DFT results

r2SCAN+rVV10 predicts that Fr2(OH)Br (P21/m) has an E$_f$ of -1.62 eV/atom.
r2SCAN predicts that WMoMn$_2$P$_4$ (P$\bar{6}$m2) has a reflectivity at 450 nm of 48 %, a reflectivity at 550 nm of 49 %, a reflectivity at 633 nm of 49 % and a reflectivity at 650 nm of 49 %.
r2SCAN gives ZrTiMn$_2$ (P4/mmm) an interband imaginary permittivity ε″ at 0.5 eV of 42, an interband imaginary permittivity ε″ at 0.75 eV of 26, an interband imaginary permittivity ε″ at 1 eV of 22, an interband imaginary permittivity ε″ at 1.25 eV of 19, an interband imaginary permittivity ε″ at 1.5 eV of 15 and an interband imaginary permittivity ε″ at 2 eV of 11.
r2SCAN predicts that Ru$_2$Al$_9$ (P2$_1$/c) has a stiffness coefficient c$_{44}$ of 59.7 GPa, a stiffness coefficient c$_{55}$ of 57.5 GPa, a stiffness coefficient c$_{66}$ of 51.1 GPa, a stiffness coefficient c$_{15}$ of -9.7 GPa, a stiffness coefficient c$_{25}$ of 2.1 GPa and a stiffness coefficient c$_{35}$ of -35.0 GPa.
r2SCAN gives Ca2CoPt3Ge4 (P-4m2) (remark: metallic, and in good metals electrons carry most of the heat) a Pugh's ductility index (B/G) of 3.19, a longitudinal acoustic velocity of 4.18 km s⁻¹, a v$_t$ of 1.97 km s⁻¹, a mean sound speed of 2.21 km s⁻¹, a characteristic Debye temperature Θ of 250 K and a minimal lattice thermal conductivity (k$_{min}$) of 0.65 W/m-K.
r2SCAN+U gives NaAg$_2$CuF$_6$ (P2$_1$/c) a cell volume per atom of 12.8 Å^3/atom.
r2SCAN predicts that TiFe$_3$Rh$_4$ (P4/mmm) has a saturation magnetization of 1.40 T and a degree of spin polarisation at the Fermi energy of -74 %.
r2SCAN predicts that FeNi (Pmma) has an interband imaginary permittivity ε″ at 0.5 eV of 11, an interband imaginary permittivity ε″ at 0.75 eV of 15, an interband imaginary permittivity ε″ at 1 eV of 18, an interband imaginary permittivity ε″ at 1.25 eV of 17, an interband imaginary permittivity ε″ at 1.5 eV of 23 and an interband imaginary permittivity ε″ at 2 eV of 28.
r2SCAN with spin–orbit coupling predicts that LaMn$_3$Ge$_2$ (P6$_3$/mmc) has a magnetic anisotropy energy density of 0.78 MJ/m³, a magnetocrystalline anisotropy (MCA) of 0.19 meV per magnetic atom, a magnetocrystalline anisotropy field μ₀H_A of 6.2 T, a κ (magnetic hardness) of 3.12, an upper limit of the energy product of 20 kJ/m³ and a spin-only magnetisation of 0.32 T.
r2SCAN+rVV10 predicts that KYbSe$_2$ (R$\bar{3}$m) has a number of electrons in occupied 3p states per K atom of 6.0, a K 3p-band center vs. E$_F$ (occupied states) of -13.22 eV, a number of electrons in occupied 5d states per Yb atom of 1.9, a number of electrons in occupied 4f states per Yb atom of 13.3, an Yb 4f-band center vs. E$_F$ (occupied states) of -1.54 eV and a number of electrons in occupied 4p states per Se atom of 4.8.
r2SCAN+rVV10 gives Li$_2$PbIrBr$_8$ (P2/m) an E$_f$ of -0.93 eV/atom.
r2SCAN gives SrAu$_2$Si$_2$ (P4/nmm) a cell volume per atom of 19.9 Å^3/atom. As measured, SrAu2Si2 (I4/mmm) has a volume of 19.36 Å³/atom (diffraction).